DFT results

compound; space group; functional; result; experiment
tetragonal C₄GaSc₈; I4/m; r2SCAN; "plasma frequency 2.01 eV; rms Fermi velocity 2.15 ×10⁵ m/s; resistivity times mean free path 30.8 ×10⁻¹⁶ Ω m²; lowest plasma frequency 1.27 eV; highest plasma frequency 2.99 eV; resistivity times mean free path along best axis 16.3 ×10⁻¹⁶ Ω m²"; -
trigonal Cr₃NiSb₄; P3̄m1; r2SCAN; "plasma frequency 3.31 eV; rms Fermi velocity 5.87 ×10⁵ m/s; resistivity times mean free path 28.5 ×10⁻¹⁶ Ω m²; lowest plasma frequency 2.58 eV; highest plasma frequency 3.61 eV; resistivity times mean free path along best axis 23.9 ×10⁻¹⁶ Ω m²"; -
tetragonal Ir₂Sn₂Sr; I4/mmm; r2SCAN; "plasma frequency 3.89 eV; rms Fermi velocity 6.86 ×10⁵ m/s; resistivity times mean free path 23.2 ×10⁻¹⁶ Ω m²; lowest plasma frequency 3.32 eV; highest plasma frequency 4.82 eV; resistivity times mean free path along best axis 17.1 ×10⁻¹⁶ Ω m²"; -
tetragonal AuNbPdRh; I4̄m2; r2SCAN; "plasma frequency 4.58 eV; rms Fermi velocity 5.47 ×10⁵ m/s; resistivity times mean free path 13.6 ×10⁻¹⁶ Ω m²; lowest plasma frequency 4.32 eV; highest plasma frequency 5.05 eV; resistivity times mean free path along best axis 10.8 ×10⁻¹⁶ Ω m²"; -
rhombohedral B₂Ca₃Ir₇; R3̄m; r2SCAN; "plasma frequency 2.37 eV; rms Fermi velocity 2.43 ×10⁵ m/s; resistivity times mean free path 23.9 ×10⁻¹⁶ Ω m²; lowest plasma frequency 2.22 eV; highest plasma frequency 2.45 eV; resistivity times mean free path along best axis 23.1 ×10⁻¹⁶ Ω m²"; -
orthorhombic AsPdTi; Pnma; r2SCAN; "plasma frequency 1.61 eV; rms Fermi velocity 2.36 ×10⁵ m/s; resistivity times mean free path 48.0 ×10⁻¹⁶ Ω m²; lowest plasma frequency 1.55 eV; highest plasma frequency 1.72 eV; resistivity times mean free path along best axis 41.3 ×10⁻¹⁶ Ω m²"; -
La12Ni6Ag; Im-3; r2SCAN; "plasma frequency 2.11 eV; rms Fermi velocity 2.22 ×10⁵ m/s; resistivity times mean free path 26.9 ×10⁻¹⁶ Ω m²"; -
hcp Li; P63/mmc; r2SCAN; "plasma frequency 6.65 eV; rms Fermi velocity 8.78 ×10⁵ m/s; resistivity times mean free path 10.1 ×10⁻¹⁶ Ω m²; lowest plasma frequency 6.63 eV; highest plasma frequency 6.68 eV; resistivity times mean free path along best axis 9.97 ×10⁻¹⁶ Ω m²"; Li (Im-3m): plasma energy = 6.4 eV (Drude fit to optical data)
orthorhombic Ag₄BaGe₂; Cmmm; r2SCAN; "plasma frequency 5.10 eV; rms Fermi velocity 7.63 ×10⁵ m/s; resistivity times mean free path 15.5 ×10⁻¹⁶ Ω m²; lowest plasma frequency 4.51 eV; highest plasma frequency 6.06 eV; resistivity times mean free path along best axis 12.6 ×10⁻¹⁶ Ω m²"; -
tetragonal GaMg₂Pd₅Si₂; P4/mbm; r2SCAN; "plasma frequency 3.94 eV; rms Fermi velocity 5.45 ×10⁵ m/s; resistivity times mean free path 18.7 ×10⁻¹⁶ Ω m²; lowest plasma frequency 3.27 eV; highest plasma frequency 5.01 eV; resistivity times mean free path along best axis 12.6 ×10⁻¹⁶ Ω m²"; -
EuCuAs; P63/mmc; r2SCAN; "plasma frequency 1.54 eV; rms Fermi velocity 2.65 ×10⁵ m/s; resistivity times mean free path 58.2 ×10⁻¹⁶ Ω m²; lowest plasma frequency 0.97 eV; highest plasma frequency 1.75 eV; resistivity times mean free path along best axis 46.1 ×10⁻¹⁶ Ω m²"; -
monoclinic PdS₂SeY₄; P2/m; r2SCAN; "plasma frequency 3.02 eV; rms Fermi velocity 4.13 ×10⁵ m/s; resistivity times mean free path 23.7 ×10⁻¹⁶ Ω m²; lowest plasma frequency 2.76 eV; highest plasma frequency 3.47 eV; resistivity times mean free path along best axis 19.0 ×10⁻¹⁶ Ω m²"; -
RbSn4S8; C2/m; r²SCAN+rVV10; "plasma frequency 2.22 eV; rms Fermi velocity 4.91 ×10⁵ m/s; resistivity times mean free path 49.0 ×10⁻¹⁶ Ω m²; lowest plasma frequency 0.13 eV; highest plasma frequency 2.72 eV; resistivity times mean free path along best axis 32.7 ×10⁻¹⁶ Ω m²"; -
TaNi2Rh; Amm2; r2SCAN; "plasma frequency 2.00 eV; rms Fermi velocity 2.39 ×10⁵ m/s; resistivity times mean free path 45.0 ×10⁻¹⁶ Ω m²; lowest plasma frequency 1.97 eV; highest plasma frequency 2.06 eV; resistivity times mean free path along best axis 33.6 ×10⁻¹⁶ Ω m²"; -
monoclinic Br₅Ce₄Ir; C2/m; r²SCAN+U; "plasma frequency 0.68 eV; rms Fermi velocity 2.24 ×10⁵ m/s; resistivity times mean free path 268 ×10⁻¹⁶ Ω m²; lowest plasma frequency 0.16 eV; highest plasma frequency 1.13 eV; resistivity times mean free path along best axis 101 ×10⁻¹⁶ Ω m²"; -
LaIr6Sn4; P-6m2; r2SCAN; "plasma frequency 2.72 eV; rms Fermi velocity 3.78 ×10⁵ m/s; resistivity times mean free path 27.6 ×10⁻¹⁶ Ω m²; lowest plasma frequency 2.47 eV; highest plasma frequency 3.16 eV; resistivity times mean free path along best axis 21.0 ×10⁻¹⁶ Ω m²"; -
tetragonal Ru₄Si₃V; P4/mmm; r2SCAN; "plasma frequency 1.68 eV; rms Fermi velocity 3.03 ×10⁵ m/s; resistivity times mean free path 65.1 ×10⁻¹⁶ Ω m²; lowest plasma frequency 0.57 eV; highest plasma frequency 2.02 eV; resistivity times mean free path along best axis 46.6 ×10⁻¹⁶ Ω m²"; -
tetragonal LaMoP₂Ru; I4̄m2; r2SCAN; "plasma frequency 3.57 eV; rms Fermi velocity 3.69 ×10⁵ m/s; resistivity times mean free path 15.4 ×10⁻¹⁶ Ω m²; lowest plasma frequency 3.08 eV; highest plasma frequency 4.39 eV; resistivity times mean free path along best axis 11.3 ×10⁻¹⁶ Ω m²"; -
orthorhombic Co₅P₂Zr; Immm; r2SCAN; "plasma frequency 2.40 eV; rms Fermi velocity 2.28 ×10⁵ m/s; resistivity times mean free path 21.0 ×10⁻¹⁶ Ω m²; lowest plasma frequency 1.51 eV; highest plasma frequency 3.04 eV; resistivity times mean free path along best axis 12.8 ×10⁻¹⁶ Ω m²"; -
tetragonal AlZr₃; I4/mmm; r2SCAN; "plasma frequency 3.86 eV; rms Fermi velocity 3.54 ×10⁵ m/s; resistivity times mean free path 12.8 ×10⁻¹⁶ Ω m²; lowest plasma frequency 2.79 eV; highest plasma frequency 4.29 eV; resistivity times mean free path along best axis 10.3 ×10⁻¹⁶ Ω m²"; -
CaLaN; P3m1; r²SCAN+rVV10; "plasma frequency 1.77 eV; rms Fermi velocity 2.14 ×10⁵ m/s; resistivity times mean free path 37.8 ×10⁻¹⁶ Ω m²; lowest plasma frequency 1.76 eV; highest plasma frequency 1.77 eV; resistivity times mean free path along best axis 35.5 ×10⁻¹⁶ Ω m²"; -
orthorhombic C₂Mn₃; Pnma; r2SCAN; "plasma frequency 1.85 eV; rms Fermi velocity 1.60 ×10⁵ m/s; resistivity times mean free path 24.9 ×10⁻¹⁶ Ω m²; lowest plasma frequency 1.07 eV; highest plasma frequency 2.43 eV; resistivity times mean free path along best axis 15.7 ×10⁻¹⁶ Ω m²"; -
hexagonal AlGeY; P6̄m2; r2SCAN; "plasma frequency 2.31 eV; rms Fermi velocity 5.20 ×10⁵ m/s; resistivity times mean free path 50.8 ×10⁻¹⁶ Ω m²"; -
monoclinic AuNb₃Ta₆; P2₁/m; r2SCAN; "plasma frequency 3.19 eV; rms Fermi velocity 2.90 ×10⁵ m/s; resistivity times mean free path 15.6 ×10⁻¹⁶ Ω m²; lowest plasma frequency 2.51 eV; highest plasma frequency 3.79 eV; resistivity times mean free path along best axis 12.3 ×10⁻¹⁶ Ω m²"; -